Zn3Si2GeC3S3 (P31m) | PET-OMat-S (machine-learned potential) | polycrystalline transverse sound velocity: 4.122 km/s | Debye temperature derived from elastic moduli: 555.9 K
Ag₃Cu (P4/nmm), neutral Cu self-interstitial, Cu-rich limit, 32-atom supercell | DFT (PBEsol) | defect formation energy: 2.57 eV
ZnV2O4 (P3m1), neutral O vacancy (site 5 of 12), 42-atom cell | DFT (r2SCAN) | mean outward displacement of first-shell atoms from the defect site: -0.064 angstrom | maximum host-atom displacement: 0.082 angstrom
PbSn₃Te₄ (Cmmm), substitutional Sb on the Te site (next to 2 Pb and 4 Sn), 1 of 16 replaced | rev-vdW-DF2 | substitution energy E_sub: 0.96 eV
ScPd₄ZnGa₂ (Immm) | DFT (PBEsol) | heat of formation: -0.73 eV per atom
Sr₂Ag₂ZrS₅ (C2/m) | TASK | hole effective mass (harmonic mean over directions): 0.643 m₀
CsZnBr₃(110) surface (C2/m), 7.7 Å thin film | mTASK (remark: doubtful: the result may have an error that comes from the set-up or the analysis) | electron affinity χ: 0.48 eV
Y2Mg3Si2 (P-1) | DFT (r2SCAN) | calculated band gap E_g: 0.00 eV
PdSe, (112̄0)-oriented slab, about 11 Å thick, with sulfur in place of the outermost selenium | DFT (PBEsol) | calculated band gap E_g: 0.00 eV
Cs₈AgAu₃Bi₄ (C2/m) | DFT (r2SCAN) | hole effective mass (harmonic mean over directions): 1.528 m₀ | energy relative to the composition-weighted average of Cs₂AuBi and Cs₂AgBi in their Cmcm forms: 0.897 meV atom⁻¹
CaAg₂GeF₈ (Cmmm) | hybrid DFT (HSE06) | cell parameter a: 7.449 angstrom | cell length b: 7.799 angstrom | lattice constant c: 6.741 angstrom | crystal density: 4.075 g/cm^3 | average nearest-neighbor distance ⟨d_NN⟩: 1.982 angstrom | shortest interatomic distance: 1.787 angstrom
LaRh₂CoGa₄(112̄0) surface (R3̄m), 4.2 Å thin film | DFT (r2SCAN) | surface energy σ: 1.37 J m⁻²
RhCo₈(100) surface (I4/mmm), 3.7 Å thin film | DFT (PBEsol) | E_vac − E_F: 4.46 eV
Sr2SnO4 (P42/ncm), Ir substituting for Sn, 1 in 4 | hybrid DFT (HSE06) | calculated widest gap in the density of states around E_F: 1.622 eV | calculated HOMO-LUMO energy gap ΔE_HL: 1.622 eV | total spin moment per cell: 1 μB | maximum local spin moment: 0.575 μB [measured: undoped Sr2SnO4 (Cmce): optical gap = 4.6 eV (roughly, at an unstated temperature, by optical absorption)]
Al₅Ge (Cmmm), neutral Ge antisite on the Al site (site 1 of 3), Al-rich limit, 36-atom supercell | DFT (PBEsol) | defect formation energy: -0.01 eV
ordered Ga₀.₅Al₀.₅Cl₂(001) surface (P2₁/c), 4.7 Å thin film | vdW-DF3-opt2 | electron affinity χ: 2.81 eV
BaSrO2 (Cmmm) | AM05 | atomic volume: 24.8 Å³/atom
InAlSe2 (R3m), (11-20) surface, 5.6 Å film | hybrid DFT (HSE06) | calculated lowest direct band-gap energy E_dir: 1.530 eV
CsAlCl₄ (Pnma), neutral Cl vacancy defect (site 1 of 3), calculated in a cell of 24 atoms | evGW0@r2SCAN (remark: doubtful) | calculated widest gap in the density of states around E_F: 4.436 eV
CoAu5In4 (Cm) | DFT (r2SCAN) | atomic volume: 20.1 Å³/atom
Nb₃CN₂ (Cmc2₁) | vdW-DF-cx | density of states N(E) averaged over approximately E_F ± 0.4 eV: 0.352 states/eV per atom
Pb₇S₃Se₄ (Cm) | DFT (PBEsol) | calculated HOMO-LUMO energy gap ΔE_HL: 0.167 eV
V₁₀Mo(001) surface (C2/m), 16.8 Å thin film | r2SCAN+SOC | E_vac − E_F: 3.87 eV
V₂NbTa₂C₅(110) surface (I4/mmm), 6.5 Å thin film | r2SCAN+SOC | surface energy σ: 1.44 J m⁻²